DFT results

| Compound | Symmetry | Case | Method | Remark | Result | experimental value |
|---|---|---|---|---|---|---|
| trigonal PdNiIn₃ | P3m1, no. 156 | -0.75% strain applied along the [0001] axis | PET-OMAD-S (machine-learned potential) | - | volume 18.5 Å³ per atom | - |
| portlandite (CaH₂O₂) | - | biaxial ε_∥ = +4.5%, (0001) plane | PBE+D3(BJ) | without LO-TO splitting | highest zone-center phonon frequency 3710 cm⁻¹ | unstrained CaH2O2 (portlandite, P-3m1): highest zone-centre phonon 3640 cm⁻¹ (powder, FTIR transmittance in KBr pellet) |